Calculated properties

Experimentally, NaCuZrS3 (Cmcm) has a = 3.688, b = 12.838, c = 9.726 Å (single crystal, single-crystal X-ray diffraction, on the paper's own axes). At the HSE level, NaCuZrS3 (sodium copper zirconium sulfide) (Cmcm, #63) shows a lattice parameter a of 3.706 Å, a lattice parameter b of 13.06 Å and a unit-cell parameter c of 9.774 Å. At the r²SCAN level, PdAu6 intermetallic (P4/mmm, #123) shows a lattice parameter a of 4.008 Å, a unit-cell parameter c of 8.055 Å, a mass density of 16.53 g/cm3, an average nearest-neighbor distance of 2.806 Å and an average nearest-neighbor distance around Au (CN = 8) of 2.835 Å. At the r²SCAN level, a substitutional O impurity at the N site (O_N) (site 2 of 5) in Sr3Ga3N5 (strontium gallium nitride) (P-1, #2) (1 in 20) shows a lattice parameter a of 5.957 Å, a lattice parameter b of 7.230 Å, a unit-cell parameter c of 8.691 Å, an average distance from the dopant site to its 2 nearest neighbors of 1.974 Å and a change in cell volume per atom of 1.056 %. At the r²SCAN level, a substitutional Mg impurity at the As site (Mg_As) in Cu3AsSe4 (I-42m, #121) (1 in 4) shows a lattice parameter a of 5.548 Å, a unit-cell parameter c of 11.14 Å, an average distance from the dopant site to its 4 nearest neighbors of 2.529 Å and a change in cell volume per atom of 0.118 %.